Simulation summary

Formula	Symmetry	System	measured	Method	Remark	Cell volume per atom [Å3/atom]
Co2NiIrAl4	Pmm2, orthorhombic	-	-	MACE-MPA-0 (machine-learned potential)	-	12.3
TaSn$_3$S$_2$Se$_6$	No. 156	-	-	rev-vdW-DF2	-	24.5
Cs$_2$Rb$_2$Mg$_4$Sb$_3$As	No. 107	-	-	PET-OMAD-S (machine-learned potential)	-	33.0
RuCuP	No. 216	-	-	PET-OMat-S (machine-learned potential)	-	13.7
CoPt$_2$Ni$_8$	No. 12	+1% biaxial strain in the (010) plane	-	PBEsol	-	11.4
niobium gallium carbide (Nb$_2$GaC)	No. 166	-	-	r2SCAN	-	14.6
UCo$_2$Ge$_2$	No. 139	-	volume = 15.81 Å³/atom (diffraction)	SevenNet-l3i5 (machine-learned potential)	-	15.8
PdNi$_2$Cu$_2$In	No. 156	-	-	LDA	-	12.5
CI$_3$F$_3$Si	No. 12	at 3 GPa	-	r²SCAN+D3(BJ)+SOC	-	23.5
Pd$_2$In$_3$	No. 164	+1.2% biaxial strain in the (0001) plane	-	r2SCAN	-	20.4
CrWN2	Pmm2	+1.6% biaxial strain in the (001) plane	-	MACE-MPA-0 (machine-learned potential)	-	9.3
Mn$_2$CoGe	No. 123	-	-	BEEF-vdW	-	12.2
YRu$_3$Si$_2$	No. 191	-	-	r2SCAN	-	16.0
perovskite bismuth indate	No. 33	+1.5% biaxial strain in the (100) plane	unstrained BiInO3 (Pna21): volume = 13.99 Å³/atom (diffraction)	PBEsol	-	14.2
Co$_3$FeSe$_4$S$_4$	No. 12	-	-	rVV10	-	17.5
Co2Pt4AuCu	P4mm	-1.5% biaxial strain in the (110) plane	-	PBEsol	-	13.6
La$_3$Y$_3$PSb$_5$	No. 1	-	-	r2SCAN	-	31.3
barium metasilicate (BaSiO$_3$)	No. 166	-0.75% biaxial strain in the (0001) plane	-	CHGNet 0.3.0 (machine-learned potential)	-	12.1
SrAg6As2	P4/mmm	-	-	PBEsol	-	19.3
CsRbPdH4	I-4m2	-	-	HSE06	-	23.7
MgCuZn$_2$Se$_4$	No. 121	+2% uniaxial strain along [100]	-	PBEsol	-	22.7
Zr3S	P6322	-	-	SevenNet-0 (machine-learned potential)	doubtful: it relaxed to a cell whose proportions differ from the given one's by over 8%	22.0
MoNi$_7$	No. 187	-0.5% biaxial strain in the (0001) plane	-	EAM (force field)	-	11.4
Nb$_4$Al$_3$Mo$_2$	No. 164	-	-	HSE06	-	16.4